formula; space group; case; functional; remark; result; measured
tetragonal GdY₂Hg₃; P4/mmm; -; r²SCAN; -; heat of formation -0.57 eV per atom; -
GaAs with 10^20 zinc dopant atoms per cubic centimetre, synthesized at 500 °C with the anion share set to 0.6; -; -; VASP (PBEsol with hybrid band edges); -; "log10 p (cm^-3) 19.73; acceptor ionization energy EA 0.0223 eV; common logarithm of the compensating charge per cubic centimetre 19.23; thermodynamic supersaturation 0.151 eV"; -
orthorhombic SrCoN; Cmcm; -; r2SCAN+rVV10; -; average volume per atom 17.5 A^3/atom; -
W3B; Cmcm; (010) surface; r²SCAN; -; surface energy γ 3.04 J/m^2; -
Cd in a dilute Cu–Cd alloy at 415 °C and −0.8 GPa; -; -; PBEsol barriers and modes in the five-frequency model; positive pressure is hydrostatic tension; log10 impurity diffusivity [cm^2/s] -16.48; -
orthorhombic LaTh₂Ni₂; Cmmm; -; r2SCAN+rVV10; -; "E_surf for the lowest-energy termination of the most easily formed face 0.76 J/m^2; electron work function for the energetically most favorable surface orientation and termination 2.91 eV"; -
tetragonal LuRuSi; P4/nmm; -; r²SCAN; -; net spin moment 0.00 μB/atom; -
rock-salt ZrC; Fm-3m; -; r²SCAN; -; "crystallographic density Dx 6.56 g/cm3; energy relative to the most stable decomposition products -65 meV atom⁻¹; atomization energy per atom 7.65 eV per atom; electronic DOS g(EF) 0.13 per eV per atom"; density 6.63 g/cm³ (NaCl type, theoretical density), cohesive energy 1530 kJ/mol (B1)
hexagonal GdZnGa; P6̄m2; -; r²SCAN; -; average volume per atom 20.4 A^3/atom; -
cubic Th₇Se₈; Fm3̄m; -; r2SCAN+rVV10; -; net spin moment 0.00 μB/atom; -
trigonal NbSeS; P3̄m1; -; GGA-PBE; -; "site magnetic moment (max.) 0.05 Bohr magnetons; Js 0.02 T; Fermi-level spin polarization magnitude 12 %; energetic preference for ferromagnetism over the lowest-lying alternative ordering 0.0 meV per magnetic atom"; -
H₃C–Si–NH–Si(O)(O)–CH₃ surface dimer under +2% strain; -; -; GGA-PBE; -; "strain and crowding energy E_strain+crowding 0.93 eV per dimer; ionization potential 3.51 eV"; -
Si: silicon with 3 B added and 4 Si removed, in charge state −1, structure 1814de; -; -; our DFT code (PBEsol); -; energy relative to the starting structure -0.09 eV; -
ThSbTe; P4/nmm; (001) surface; r2SCAN+rVV10; -; vacuum work function 3.90 eV; -
YNbN2; R-3m; -; r2SCAN, with faces that PET-OMat relaxed and DFT didn't; -; nanoparticle formation energy at a size of 5 nm, from slabs relaxed only with a machine-learned interatomic potential -1.457 eV per atom; -
tetragonal PtPb₄; P4/nbm; -; r²SCAN; -; average volume per atom 27.6 A^3/atom; volume 26.55 Å³/atom (diffraction)
H in Al containing 100 ppm of vacancies at 260 °C; -; -; PBE with harmonic transition-state theory and trapping; -; "log10 of the apparent diffusion coefficient in m²/s -8.311; log10(permeability, mol/(s·m·Pa^0.5)) -15.22"; -
CsCl-type LiPd; Pm3̄m; -; r²SCAN; -; net spin moment 0.00 μB/atom; -
cubic TaMnFeSi; F4̄3m; -; TASK; -; calculated Eg^dir − Eg (TASK) 0.19 eV; -
hexagonal Gd₇Y₃Pd₆; P6̄2m; -; r²SCAN; -; "site magnetic moment (max.) 7.22 Bohr magnetons; Js 0.00 T; Fermi-level spin polarization magnitude 0.0 %; energetic preference for ferromagnetism over the lowest-lying alternative ordering -7 meV per magnetic atom"; -
Al₄₈N₄₈:Sn at a strain of +1%; -; -; HSE (32% exact exchange); -; ΔE vs. unstrained binaries -2 meV per cation; -
monoclinic Na₂SnSe₃; Cc; -; r2SCAN+rVV10; -; heat of formation -0.90 eV per atom; -
orthorhombic TlBO₂; Cmc2₁; (010)-oriented surface; band alignment in G0W0 (on r2SCAN's bands); -; "G0W0 ionization potential of the most stable surface 6.42 eV; G0W0 electron affinity 1.77 eV"; -
orthorhombic KSrBi₂O₆; Pmn2₁; -; r²SCAN; -; heat of formation -1.64 eV per atom; -